We ran r2SCAN meta-GGA on Tl2Ag2HgZn3As4Se12 (C2) (temperature: 300) and found that its maximum directional lattice thermal conductivity at room temperature from the Boltzmann transport equation with r2SCAN is 0.29 W/mK, its mean κ_lat at room temperature with no phonon–isotope scattering (r2SCAN phonon BTE) is 0.29 W/mK, its relative weight of four-phonon processes in the scattering of heat-conducting phonons at room temperature (r2SCAN Boltzmann transport) is 21.7 %, its phonon mean free path at which the normalized cumulative κL reaches 0.5 (BTE with r2SCAN, T = 300 K) is 2.3 nm, its r2SCAN-BTE κl ∥ a at room temperature is 0.29 W/mK and its lattice thermal cond. κ_latt ∥ b (T = 300 K, r2SCAN, Boltzmann eq.) is 0.29 W/mK. When BIBO (BiB3O6) (temperature: 300) is calculated with r2SCAN meta-GGA, the maximum directional lattice thermal conductivity at room temperature from the Boltzmann transport equation with r2SCAN is 8.19 W/mK, the mean κ_lat at room temperature with no phonon–isotope scattering (r2SCAN phonon BTE) is 4.44 W/mK, the relative weight of four-phonon processes in the scattering of heat-conducting phonons at room temperature (r2SCAN Boltzmann transport) is 25.4 %, the phonon mean free path at which the normalized cumulative κL reaches 0.5 (BTE with r2SCAN, T = 300 K) is 19.2 nm, the r2SCAN-BTE κl ∥ a at room temperature is 7.83 W/mK and the lattice thermal cond. κ_latt ∥ b (T = 300 K, r2SCAN, Boltzmann eq.) is 3.14 W/mK. We ran r2SCAN meta-GGA on the tin germanide Sn17Ge6 (I-43m) (temperature: 300) and found that its maximum directional lattice thermal conductivity at room temperature from the Boltzmann transport equation with r2SCAN is 7.48 W/mK, its mean κ_lat at room temperature with no phonon–isotope scattering (r2SCAN phonon BTE) is 8.25 W/mK, its relative weight of four-phonon processes in the scattering of heat-conducting phonons at room temperature (r2SCAN Boltzmann transport) is 11.8 %, its phonon mean free path at which the normalized cumulative κL reaches 0.5 (BTE with r2SCAN, T = 300 K) is 473.6 nm, its r2SCAN-BTE κl ∥ a at room temperature is 7.48 W/mK and its lattice thermal cond. κ_latt ∥ b (T = 300 K, r2SCAN, Boltzmann eq.) is 7.48 W/mK. When cubic Sc2O3 (Ia-3) (temperature: 300) is calculated with r2SCAN meta-GGA, the maximum directional lattice thermal conductivity at room temperature from the Boltzmann transport equation with r2SCAN is 14.22 W/mK, the mean κ_lat at room temperature with no phonon–isotope scattering (r2SCAN phonon BTE) is 14.25 W/mK, the relative weight of four-phonon processes in the scattering of heat-conducting phonons at room temperature (r2SCAN Boltzmann transport) is 2.2 %, the phonon mean free path at which the normalized cumulative κL reaches 0.5 (BTE with r2SCAN, T = 300 K) is 76.9 nm, the r2SCAN-BTE κl ∥ a at room temperature is 14.22 W/mK and the lattice thermal cond. κ_latt ∥ b (T = 300 K, r2SCAN, Boltzmann eq.) is 14.22 W/mK. As measured, it has a thermal conductivity of 16.5 W/(m K) (295 K).